DFT results

DFT-r2SCAN predicts that HfSb (P63/mmc) has a lattice constant a of 4.102 Å, a lattice constant c of 13.28 Å, a density of 10.30 g/cm³, a mean distance to the nearest neighbour of 2.871 Å and a shortest distance from Hf to another atom of 2.848 Å.
DFT (LDA) predicts that Sc6Ga2N (Fm-3m) (remark: doubtful: it includes the strain energy of another functional's geometry) has an energy of formation of -0.88 eV/atom.
DFT-PBEsol gives ScCo2Ga4 (R-3m) a density of states within about 0.2 eV of the Fermi level of 0.569 states/eV per atom, a shear modulus (Hill average) of 48.82 GPa, a Young's modulus (Hill average) of 130.3 GPa, an elastic constant C11 of 219.5 GPa, an elastic constant C12 of 116.6 GPa and an elastic constant C13 of 81.03 GPa.
PET-OMat-S (machine-learned potential) predicts that LuNiC2 (P4/nmm) has an energy of formation of -0.32 eV/atom.
DFT-r2SCAN gives MgCd2Zn4Te7 (R3m) (pressure: 4 GPa) a volume of 28.9 Å³/atom.
DFT-r2SCAN predicts that K2VCl3F (Immm) (spin polarization neglected) has a density of states within about 0.4 eV of the Fermi level of 0.788 states/eV per atom and an energy relative to the ferromagnetic start of 2237 meV per V atom.
DFT-HSE06 predicts that CsTaAs2O8 (C2/m) (-1% equibiaxial strain in (010)) has a longest distance from As to its first shell of neighbours of 1.706 Å and a strain normal to the (010) plane of 0.315 %.
DFT-PBEsol gives Sc2Ni9Ga (P4/mmm) a bulk modulus of 178 GPa.
MS1 gives NaPdSb (P63/mmc) (remark: doubtful) a density of states within about 0.2 eV of the Fermi level of 0.490 states/eV per atom.
r2SCAN+D3(BJ) predicts that sulfur(IV) oxide (SO2) (Aea2) (pressure: 1 GPa) has a mean electron mass of 2.10 m_e.
rVV10 gives C12H14Cl4N4O2Pt (P-1) (pressure: 4.5 GPa) a volume of 9.4 Å³/atom. As measured, C12H14Cl4N4O2Pt (P-1) at ambient pressure has a volume of 11.25 Å³/atom (173 K, diffraction).
DFT-PBEsol predicts that YHfTaO6 (P-31c) has an energy of formation of -3.40 eV/atom.
DFT-r2SCAN gives Mn3Pt4Ni (Cmmm) (+3.6% uniaxial deformation along [100]) a net moment of 0.00 μB/atom.
DFT-HSE06 predicts that tantalum(IV) oxide (TaO2) (I41/a) (+1.5% shear, axes [110] and [001]) (remark: without LO-TO splitting) has a top optical phonon of 837 cm-1.
rev-vdW-DF2 gives selenium(VI) oxide (SeO3) (Cmcm) (pressure: 2 GPa) a computed smallest direct gap of 1.597 eV.
DFT-r2SCAN gives copper germanium sulphide (Cu2GeS3) (Cm) (Imm2 ordering) an energy relative to the Cc order of 2.419 meV/atom.
r2SCAN+D3(BJ) gives C2H6N10O2 (P-1) (-1% biaxial strain in the (001) plane) an energy relative to the unstrained cell of 0.371 meV/atom and a mean in-plane stress, positive in tension of -0.713 GPa.
DFT-r2SCAN predicts that WAg3 (Pm-3m) has a density of states within about 0.2 eV of the Fermi level of 2.052 states/eV per atom and a mean Fermi velocity of 1.841 10⁵ m/s.
DFT-r2SCAN predicts that TiCo (Pm-3m) (-3.6% uniaxial strain along [111]) has a computed band gap of 0.00 eV. When unstrained TiCo (Pm-3m) is measured, the band gap is 0 eV (a metal, no gap).
DFT (LDA) gives Pb2Cd2S3Te (Amm2) a computed smallest direct gap of 0.935 eV.
DFT-HSE06 predicts that tellurium(VI) oxide (TeO3) (R-3c) (-2.4% uniaxial deformation along [0001]) has a computed smallest direct gap of 3.153 eV, a hole mass (harmonic mean over directions) of 3.373 m_e, an energy relative to the unstrained cell of 4.672 meV/atom and a uniaxial stress, positive in tension of -5.248 GPa.
DFT-PBEsol predicts that Hf3FeCo2 (P-3m1) (+6.75% shear, axes [11-20] and [1-100]) has a mean distance to the nearest neighbour of 2.618 Å, a shortest distance from Hf to its first shell of neighbours of 2.611 Å and a longest distance from Hf to its first shell of neighbours of 2.765 Å.
DFT-HSE06 predicts that CuCr4AlSe8 (F-43m) (-1% uniaxial strain along [110]) has a computed band gap of 0.91 eV.
PET-OMat-S (machine-learned potential) predicts that K2TiN2 (P-3m1) (+1.2% equibiaxial strain in (0001)) has an energy relative to the unstrained cell of 2.830 meV/atom and a mean in-plane stress, positive in tension of 1.936 GPa.
DFT-PBEsol gives Mg2ZrPbO6 (R3) (+1% biaxial strain in the (0001) plane) (remark: doubtful) a hole mass (harmonic mean over directions) of 2.225 m_e.
HSE06+D3(BJ) predicts that C6H4S4 (P21/c) (pressure: 1.5 GPa) has a computed band gap of 2.02 eV.
DFT-r2SCAN gives C7H5BrSe2 (P21) (remark: doubtful: it includes the strain energy of another functional's geometry) an energy of formation of 0.12 eV/atom.
DFT-HSE06 predicts that Sr2ZnO3 (P-3m1) (same cell size and shape as Ca2ZnO3) has a computed smallest direct gap of 5.040 eV.
DFT-r2SCAN gives CuWO3F2 (P21/m) (at 16 GPa) a longest distance from O to its first shell of neighbours of 1.875 Å and a change in volume of -13.09 %.
DFT-HSE06 predicts that Cd2AlNS2 (Cmc21) (on the lattice of Zn2AlNS2) has a mean distance to the nearest neighbour of 2.029 Å and a mean distance from the Cd site to its first shell of neighbours of 2.113 Å.
rev-vdW-DF2 predicts that AlSBr (P3m1) has an energy relative to the P21/m structure of 4.89 meV/atom.
DFT-HSE06 predicts that BaCaRh2O8 (C2) has a net moment of 0.17 μB/atom.